Computed values

Ag3In3Bi2 (Pm) (+2% biaxial strain in the (001) plane) was studied in revPBE, where its density of states N(E) averaged over approximately EF ± 0.2 eV equals 0.404 states/eV per atom.
Within rev-vdW-DF2, ordered Sc0.5Al0.5N (No. 166) is found to have a conduction-band effective mass of 0.37 mₑ.
Within PBE+D3(BJ), WSSe (No. 156) (+0.75% uniaxial strain along [11-20]) is found to have a conduction-band effective mass of 0.44 mₑ.
Within LDA, Sb2O2BrI (No. 99) is found to have a conduction-band effective mass of 0.36 mₑ.
Y2CuO4 (No. 139) was studied in PBEsol, where its ΔHf equals -2.81 eV per atom.
Within r²SCAN, hcp chromium metal is found to have a density of states N(E) averaged over approximately EF ± 0.2 eV of 1.333 states/eV per atom and an average electron speed at the Fermi level of 3.309 10⁵ m/s.
ZnTiIr2 (Fm-3m) was studied in LDA (remark: doubtful), where its density of states N(E) averaged over approximately EF ± 0.2 eV equals 0.100 states/eV per atom.
cubic LaAlO3 (Pm-3m) was studied in PBE, where its calculated E_gap equals 3.48 eV. Experiment gives LaAlO3 (R-3c) a band gap of 5.6 eV (single crystal, optical measurement).
Within GFN1-xTB (tight binding), In3Ga2SbN6 (P3m1) (remark: without LO-TO splitting) is found to have a highest optical phonon frequency at Γ of 514 cm⁻¹.
Cu4InBi (R3m) (on the lattice of Au4InBi) was studied in PBEsol, where its mean nearest-neighbour distance equals 2.914 angstrom and its d_avg (Cu site to first-shell neighbours) equals 2.980 angstrom.
hexagonal YPdAl (P-62m) (-3% biaxial strain in the (11-20) plane, other dimensions held) was studied in PET-OMAD-S (machine-learned potential), where its E(ε) − E(0) equals 24.85 meV per atom and its average in-plane normal stress (+ tensile, − compressive) equals -7.321 GPa.
Within PET-OMat-S (machine-learned potential), PdNi2 (No. 164) is found to have a wavenumber of the lowest-lying optical phonon at the Brillouin zone centre (negative if imaginary) of 96.18 cm⁻¹.
β-cristobalite silicon dioxide (No. 122) (+1.5% biaxial strain in the (001) plane, other dimensions held) was studied in Vashishta (force field), where its E(ε) − E(0) equals 1.048 meV per atom and its average in-plane normal stress (+ tensile, − compressive) equals 0.758 GPa.
Within PBEsol, SrCaTi2O6 (No. 121) (-1.5% biaxial strain in the (001) plane) is found to have a volume of 11.2 Å³/atom.
AuO2F6 (No. 2) (at 1.5 GPa) was studied in r2SCAN+D3(BJ), where its calculated E_gap equals 0.00 eV.
sulphur (No. 152) was studied in rSCAN (remark: without LO-TO splitting), where its highest optical phonon frequency at Γ equals 490 cm⁻¹. Measurements on S (Fddd) find a highest zone-centre phonon of 477 cm⁻¹ (the highest of the modes with A_g symmetry, below 20 K, by vibrational spectroscopy).